Simulation summary

When unstrained ZnTe (F-43m) is measured, the band gap is 2.26 eV. According to HSE06@PBE, hexagonal ZnTe in P6$_{3}$mc ((0001) plane strained biaxially by +2%) has a calculated direct band gap of 1.941 eV.
Experiment gives Ga2S3 (Cc) a band gap of 3.2 eV. At the hybrid DFT (HSE06) level, rhombohedral Ga$_{2}$S$_{3}$ in R$\bar{3}$c shows a calculated direct band gap of 1.487 eV.
According to GW (G0W0 from PBEsol), orthorhombic NaBF$_{4}$ ((001) plane strained biaxially by +2%) has a calculated direct band gap of 12.77 eV.
According to DFT-PBEsol, a sheet of ZrPtS2Se2 (+1.5% biaxial strain in its plane) has a calculated direct band gap of 1.081 eV.
According to HSE06@PBE, tetragonal CdZn$_{2}$O$_{3}$ in I$\bar{4}$m2 has a calculated direct band gap of 1.731 eV.
According to hybrid DFT (HSE06), trigonal TiSSe in P3m1 (lattice parameters set to SnSSe values) has a calculated direct band gap of 0.965 eV.
As measured, unstrained InBr (Cmcm) has a smallest direct gap of 2.33 eV (2 K, polarised reflection). According to DFT-PBE, orthorhombic InBr in Cmcm (lattice parameters set to InI values) has a calculated direct band gap of 1.835 eV.
At the DFT (r2SCAN) level, YAl3N4 in Pm-3m (on the lattice of ScAl3N4) shows a calculated direct band gap of 2.230 eV.